DFT results

| crystal | symmetry | case | functional | remark | volume per atom [Å3/atom] | expt. |
|---|---|---|---|---|---|---|
| Cd3Hg2Se5 | R3m | +0.5% biaxial strain in the (10-10) plane | PBEsol+D3(BJ) | - | 28.4 | - |
| BaAg5 | P6/mmm | - | PET-OMat-S (machine-learned potential) | - | 23.5 | volume = 22.42 Å³/atom (diffraction) |
| Ac2SH4 | R-3m | - | r²SCAN | - | 16.7 | - |
| SrS2 | Immm | - | HSE | - | 26.7 | - |
| SrPd7 | Fm-3m | - | r²SCAN | - | 16.4 | - |
| Hg3HfTi2N6 | C2/m | - | mBEEF | - | 13.7 | - |
| FeGa | Cmcm | - | BEEF-vdW | not the ground state | 13.4 | FeGa (R-3m): volume = 13.33 Å³/atom (diffraction) |
| Te2Se | P63mc | +1% uniaxial strain along [1-100] | rVV10 | - | 31.5 | - |
| BaSrSeSO8 | P3m1 | - | PET-OMAD-S (machine-learned potential) | - | 17.6 | - |
| Sc3CoNiPt | I4/mmm | - | HSE | doubtful | 16.8 | - |
| monoclinic Ga2S3 | Cc | - | LDA | - | 20.5 | volume = 21.34 Å³/atom (294 K, diffraction) |
| SiO2 | I-42d | +3% uniaxial strain along [110] | BKS (force field) | doubtful | 17.0 | unstrained SiO2 (P3221): volume = 12.55 Å³/atom (diffraction) |
| La2Br4ICl | Amm2 | - | GGA-PBEsol | - | 32.2 | - |
| ZrNb2ReS8 | P3m1 | - | rVV10 | - | 20.4 | - |
| Pb2SSe | P-4m2 | - | HSE12 | - | 38.0 | - |
| AgIn3Sb2Te2 | P-4m2 | - | PET-OMAD-S+D3(BJ) (machine-learned potential) | - | 32.6 | - |
| Si3GeSn2 | P3m1 | - | LAK | - | 26.3 | - |
| AgGaO2 | I-42d | - | SevenNet-0 (machine-learned potential) | - | 14.1 | AgGaO2 (Pna21): volume = 13.59 Å³/atom (293 K, diffraction) |
| zinc-blende HgTe | - | - | Stillinger-Weber (force field) | - | 33.7 | volume = 34.01 Å³/atom (diffraction) |
| Ti2Pd2NiCuZn2 | P-4m2 | - | r²SCAN | - | 13.8 | - |
| Zn2GaPN4 | I-4 | +3% biaxial strain in the (001) plane | r2SCAN+D4 | - | 10.7 | - |
| CsCu | Pm-3m | - | r²SCAN | - | 39.9 | - |
| ZnVF6 | P312 | - | GGA-PBEsol | - | 11.7 | - |
| Y2Ni6B | Fm-3m | - | HSE | - | 13.0 | - |
| Pt3Au5 | R-3m | - | optB88-vdW | - | 17.1 | - |
| Y2SiTe | P4/mmm | - | r²SCAN | - | 27.3 | - |
| Ga2At3 | I41/amd | -0.75% biaxial strain in the (110) plane | GGA-PBEsol | - | 34.5 | - |
| Pt5In | P-62m | +0.8% biaxial strain in the (0001) plane | r2SCAN+SOC | - | 16.1 | - |
| Cs2AuBr | R-3m | - | vdW-DF2 | - | 51.5 | - |
| Ru6Zn2Si3Ge | I4mm | - | MACE-MPA-0 (machine-learned potential) | - | 13.2 | - |
| Ge2SnS2Te | P3m1 | - | PET-MAD-S 1.6 (machine-learned potential) | - | 25.2 | - |
| Li2SiS3 | Cmc21 | at 8 GPa | HSE | - | 16.9 | - |